Computed values

half-Heusler MgAuSn by WC -> density of states N(E) averaged over approximately E_F ± 0.2 eV 0.340 states/eV per atom, mean carrier speed at the Fermi energy 10.13 10⁵ m/s
CSi3 (P3m1, #156) by PBE -> density of states N(E) averaged over approximately E_F ± 0.2 eV 0.161 states/eV per atom
A15 Mo3Ga (Pm-3n, #223) by r²SCAN -> density of states N(E) averaged over approximately E_F ± 0.2 eV 0.441 states/eV per atom
TaSiN2 (P3m1) by PBE -> density of states N(E) averaged over approximately E_F ± 0.2 eV 0.685 states/eV per atom, mean carrier speed at the Fermi energy 2.083 10⁵ m/s
PtIn2 (Fm-3m) by MS2 -> density of states N(E) averaged over approximately E_F ± 0.2 eV 0.372 states/eV per atom, mean carrier speed at the Fermi energy 11.59 10⁵ m/s
Sc2BSi2 (I4/mmm) by r²SCAN -> density of states N(E) averaged over approximately E_F ± 0.2 eV 0.472 states/eV per atom
delta-TiH2 (Fm-3m), -4.5% biaxial strain in the (001) plane by PBE -> density of states N(E) averaged over approximately E_F ± 0.2 eV 0.281 states/eV per atom, mean carrier speed at the Fermi energy 2.939 10⁵ m/s, direction-averaged ω_p 3.180 eV, in-plane Drude plasma frequency 3.371 eV, c-axis unscreened plasma energy 2.758 eV, ρ × λ (directional average) 17.85 10⁻¹⁶ Ω m²
CaZn2Sb2 (P-3m1), at 3 GPa by PBE -> density of states N(E) averaged over approximately E_F ± 0.2 eV 0.036 states/eV per atom
TiNbAlC (P-6m2) by r²SCAN -> density of states N(E) averaged over approximately E_F ± 0.2 eV 0.335 states/eV per atom, VRH shear modulus G 123.3 GPa, isotropic Young's modulus in the Voigt–Reuss–Hill (VRH) scheme 297.7 GPa, stiffness matrix element C11 336.2 GPa, stiffness matrix element C12 91.25 GPa, stiffness matrix element C13 94.43 GPa
Ti2CN (R-3m, #166) by LDA -> density of states N(E) averaged over approximately E_F ± 0.2 eV 0.314 states/eV per atom, mean carrier speed at the Fermi energy 6.255 10⁵ m/s
TiP-type ZrAs (P63/mmc) by r²SCAN -> density of states N(E) averaged over approximately E_F ± 0.2 eV 0.324 states/eV per atom
Nb2Zr2CN (P4mm, #99) by PBE -> density of states N(E) averaged over approximately E_F ± 0.2 eV 0.664 states/eV per atom
niobium nitride (NbN) (P6_3mc, #186) by revTPSS -> density of states N(E) averaged over approximately E_F ± 0.2 eV 0.281 states/eV per atom, mean carrier speed at the Fermi energy 3.195 10⁵ m/s
calcium (Ca) (Im-3m, #229) by PBE -> density of states N(E) averaged over approximately E_F ± 0.2 eV 1.540 states/eV per atom, mean carrier speed at the Fermi energy 3.074 10⁵ m/s, direction-averaged ω_p 3.374 eV, ρ × λ (directional average) 14.46 10⁻¹⁶ Ω m²
TiPd2Sn (Fm-3m, #225), same cell size and shape as TiNi2Sn by r2SCAN+rVV10 -> density of states N(E) averaged over approximately E_F ± 0.2 eV 0.519 states/eV per atom, mean carrier speed at the Fermi energy 3.916 10⁵ m/s
RhCuAl (F-43m), on the lattice of AgCuAl by LDA -> density of states N(E) averaged over approximately E_F ± 0.2 eV 0.500 states/eV per atom, mean carrier speed at the Fermi energy 5.339 10⁵ m/s
A15 Nb3Sb, -1.2% [001] uniaxial strain by vdW-DF2 (remark: doubtful) -> density of states N(E) averaged over approximately E_F ± 0.2 eV 0.477 states/eV per atom
Ti3AlGe (Pm-3m, #221) by PBEsol -> density of states N(E) averaged over approximately E_F ± 0.2 eV 0.934 states/eV per atom, VRH shear modulus G 42.66 GPa, isotropic Young's modulus in the Voigt–Reuss–Hill (VRH) scheme 111.6 GPa, stiffness matrix element C11 273.0 GPa, stiffness matrix element C12 9.23 GPa, stiffness matrix element C44 15.17 GPa
KTaS3 (Pm-3m, #221) by WC -> density of states N(E) averaged over approximately E_F ± 0.2 eV 0.355 states/eV per atom
IrO2 (P42/mnm), +1.2% biaxial strain in the (001) plane by PBE -> density of states N(E) averaged over approximately E_F ± 0.2 eV 0.494 states/eV per atom
full-Heusler LiIrGa2 by optB88-vdW -> density of states N(E) averaged over approximately E_F ± 0.2 eV 0.398 states/eV per atom, mean carrier speed at the Fermi energy 8.053 10⁵ m/s
delta-Al3Ni2 (P-3m1), +3% uniaxial strain along [0001], other dimensions held by LDA (VWN) -> density of states N(E) averaged over approximately E_F ± 0.2 eV 0.266 states/eV per atom
C54 titanium disilicide (Fddd, #70), under uniaxial strain of +1.5% in the [010] direction, other dimensions fixed by LDA -> density of states N(E) averaged over approximately E_F ± 0.2 eV 0.358 states/eV per atom, E_strain 3.148 meV per atom, uniaxial normal stress (compression negative) 4.800 GPa
B2 MgAg by PBEsol -> density of states N(E) averaged over approximately E_F ± 0.2 eV 0.279 states/eV per atom, mean carrier speed at the Fermi energy 12.72 10⁵ m/s, VRH shear modulus G 31.86 GPa, isotropic Young's modulus in the Voigt–Reuss–Hill (VRH) scheme 83.48 GPa, stiffness matrix element C11 91.10 GPa, stiffness matrix element C12 64.24 GPa; vs experiment: C11 85.35 GPa (beta', single crystal, 200 K), C12 56.35 GPa (beta', single crystal, 300 K)
Pd (Fm-3m), at 4 GPa by PBE -> density of states N(E) averaged over approximately E_F ± 0.2 eV 2.055 states/eV per atom, mean carrier speed at the Fermi energy 3.009 10⁵ m/s
hcp Hf (P63/mmc) by r²SCAN -> density of states N(E) averaged over approximately E_F ± 0.2 eV 0.671 states/eV per atom
TiTaCu2 (P4/mmm, #123) by PBE -> density of states N(E) averaged over approximately E_F ± 0.2 eV 1.089 states/eV per atom, mean carrier speed at the Fermi energy 2.048 10⁵ m/s, spin polarization near the Fermi level -1.55 %, largest local magnetic moment (spin contribution) 0.163 μ_B
fcc iridium by PBEsol -> density of states N(E) averaged over approximately E_F ± 0.2 eV 0.888 states/eV per atom, mean carrier speed at the Fermi energy 8.101 10⁵ m/s, direction-averaged ω_p 10.72 eV, ρ × λ (directional average) 3.700 10⁻¹⁶ Ω m²; vs experiment: Ir (Fm-3m): product of resistivity and mean free path 3.8 10⁻¹⁶ Ω m² (film, 295 K, by Fuchs' model, Fuchs-Sondheimer fit of resistivity against thickness)
TiHfCN (P4/mmm, #123) by PBEsol -> density of states N(E) averaged over approximately E_F ± 0.2 eV 0.283 states/eV per atom, mean carrier speed at the Fermi energy 6.892 10⁵ m/s, VRH shear modulus G 199.7 GPa, isotropic Young's modulus in the Voigt–Reuss–Hill (VRH) scheme 481.3 GPa, stiffness matrix element C11 549.2 GPa, stiffness matrix element C12 186.9 GPa
PtAg (P4/mmm, #123) by PBE -> density of states N(E) averaged over approximately E_F ± 0.2 eV 0.692 states/eV per atom, mean carrier speed at the Fermi energy 5.362 10⁵ m/s, VRH shear modulus G 41.81 GPa, isotropic Young's modulus in the Voigt–Reuss–Hill (VRH) scheme 115.3 GPa, stiffness matrix element C11 277.2 GPa, stiffness matrix element C12 90.60 GPa
WRu2Al (Fm-3m) by PBE+SOC -> density of states N(E) averaged over approximately E_F ± 0.2 eV 0.956 states/eV per atom, mean carrier speed at the Fermi energy 2.333 10⁵ m/s
Al2CGe (P63/mmc) by LDA (remark: doubtful) -> density of states N(E) averaged over approximately E_F ± 0.2 eV 0.110 states/eV per atom